Compound  Space group  Case  experimental value  Method  Remark  Result
Al4CdSbP3Se  Pm  -  -  EV93  -  electron effective mass 0.42 m₀
Zn3Be2SSe4(010) slab  Cm  slab thickness = 5.7 Å  -  PBEsol  -  CBM depth below vacuum 3.96 eV
AlGa2Hf2  Fdd2  -  -  HSE06  -  density of states within about 0.2 eV of the Fermi energy 0.405 states/eV per atom
SnPb2STe2  P3m1  Br_Te defect (next to 6 Pb), 1 in every 8 substituted  -  PBEsol  doubtful: the cells may differ in a second way, such as a distortion that only some of them made, so their differences needn't come from the stated change  calculated largest E_g near the Fermi energy 0.334 eV
As2Te3  P-1  Bi_As defect (3-fold site), 1 in every 20 substituted  -  optB88-vdW  -  substitution energy -0.47 eV
NiMnSrAs2(100) slab  I-4m2  slab thickness = 8.0 Å  -  LDA  -  vacuum work function 4.07 eV
NiGa7Co8  I4/mmm  near configuration  -  r²SCAN  doubtful: the cells may be in different spin or electronic states, so their differences needn't come from the stated change  binding energy E_b of the defect pair (negative for attraction) -0.352 eV
TaBiBa2O6  C2/m  H_O defect (4-fold site), 1 in every 18 substituted  TaBiBa2O6 (R-3): band gap 3.2 eV (film, 40 nm, optical absorption)  B3LYP  doubtful: the cell isn't fully relaxed  calculated largest E_g near the Fermi energy 1.973 eV; calculated energy gap between occupied and unoccupied states 1.542 eV; net spin magnetisation per cell 1 μ_B; highest spin moment of any atom 0.204 μ_B
Nb2HgTl5S8  I-4m2  long dopant–dopant distance  -  LDA  doubtful: it includes the strain energy of another functional's geometry  binding energy E_b of the defect pair (negative for attraction) -0.749 eV
Ge7SSe2Te4  Cm  Ge_Se× defect (3-fold site), 42-atom supercell, referenced to the pure elements  -  SevenNet-l3i5 (machine-learned potential)  -  formation energy E_f 1.18 eV
Nb2Te(001) slab  C2/m  slab thickness = 9.5 Å  -  SevenNet-l3i5 (machine-learned potential)  -  surface energy 0.36 J m⁻²
Al8PAs5Sb2  Pm  -  -  r²SCAN  -  cell length a 9.989 Å; length of lattice vector b 4.086 Å; length of lattice vector c 10.01 Å